{"compound": "hexagonal perovskite NiRbCl3", "system": "biaxially strained by -1.5% in the (0001) plane", "method": "r²SCAN", "average volume per atom [Å³/atom]": 24.3, "measured": "unstrained NiRbCl3 (P63/mmc): volume 24.74 Å³/atom (diffraction)"}
{"compound": "tetragonal PbRe6GeC2", "space_group": "P4/mmm", "method": "PET-OMat-S (machine-learned potential)", "remark": "without LO-TO splitting", "highest optical phonon frequency at Γ [cm^-1]": 762}
{"compound": "orthorhombic InS", "space_group": "Pnnm", "system": "initial symmetry P21/c", "method": "r²SCAN", "remark": "doubtful", "lattice parameter along the a axis [Å]": 4.715, "measured": "a = 4.451, b = 10.65, c = 3.946 Å (orthorhombic, single crystal, 275 K, single-crystal X-ray diffraction, on the paper's own axes)"}
{"compound": "Cu2CoAl", "space_group": "P-3m1", "system": "-0.75% uniaxial strain along [0001]", "method": "PBE", "density of states within about 0.4 eV of the Fermi energy [states/eV per atom]": 0.691, "maximum spin magnetic moment on a single atom [Bohr magnetons]": 1.703, "energy relative to the unstrained structure [meV/atom]": 0.546, "uniaxial normal stress (compression negative) [GPa]": -1.694}
{"compound": "monoclinic Hf3SiO8", "space_group": "C2/m", "method": "PBE", "density [g/cm^3]": 8.254, "mean nearest-neighbour (NN) spacing [Å]": 1.935, "conventional-cell β [°]": 90.31}
{"compound": "trigonal Cd2AsCl", "space_group": "P3m1", "system": "P = 4.5 GPa", "method": "r²SCAN+D3(BJ)", "calculated band gap [eV]": 0.00}
{"compound": "orthorhombic GeTiCSn", "space_group": "Pmm2", "system": "biaxially strained by -1% in the (001) plane", "method": "PBE", "average volume per atom [Å³/atom]": 19.5}
{"compound": "trigonal B2NP", "space_group": "P3m1", "method": "PBE+D3(BJ)", "formation energy per atom [eV/atom]": -0.02}
{"compound": "orthorhombic Ni2PtFe", "space_group": "Pmma", "method": "PBEsol", "average volume per atom [Å³/atom]": 12.0}
{"compound": "hexagonal BN", "space_group": "P-6m2", "system": "biaxially strained by +1% in the (0001) plane", "method": "HSE06", "calculated minimum vertical band gap [eV]": 5.738, "measured": "BN (hexagonal (h-BN), P63/mmc): smallest direct gap 6.4 eV (film, 300 K, photocurrent spectroscopy)"}
{"compound": "orthorhombic Ni3Pd", "space_group": "Cmmm", "method": "PBEsol", "lattice parameter along the a axis [Å]": 5.069, "cell length b [Å]": 7.099, "lattice parameter c [Å]": 2.572, "density [g/cm^3]": 10.14, "mean nearest-neighbour (NN) spacing [Å]": 2.532, "shortest Pd–neighbor distance in the first coordination shell [Å]": 2.532}
{"compound": "MnFePd3Ni3", "space_group": "P-4m2", "system": "-2.4% biaxial strain in the (100) plane", "method": "PBEsol", "lattice parameter c [Å]": 7.226, "density [g/cm^3]": 10.25, "mean nearest-neighbour (NN) spacing [Å]": 2.502, "shortest Mn–neighbor distance in the first coordination shell [Å]": 2.609, "largest Mn–ligand distance in the first coordination shell [Å]": 2.718, "strain component in the direction normal to (100) [%]": 2.885}
{"compound": "trigonal CSi2", "space_group": "P3m1", "method": "PET-OMat-S (machine-learned potential)", "C44 [GPa]": 74.21}
{"compound": "trigonal Al2NAs", "space_group": "P3m1", "method": "SevenNet-l3i5 (machine-learned potential)", "remark": "doubtful: it includes the strain energy of another functional's geometry", "formation energy per atom [eV/atom]": -0.38}
{"compound": "monoclinic Nb2TaC3", "space_group": "C2/m", "system": "C2/m ordering, 44% unlike pairs", "method": "WC", "density of states within about 0.4 eV of the Fermi energy [states/eV per atom]": 0.444}
{"compound": "tetragonal WHfO4", "space_group": "I-4m2", "method": "PBEsol", "density [g/cm^3]": 9.521, "mean nearest-neighbour (NN) spacing [Å]": 2.014, "lattice parameter along the a axis [Å]": 4.012, "lattice parameter c [Å]": 9.241, "average distance from the W site to its 6 nearest neighbors [Å]": 2.027}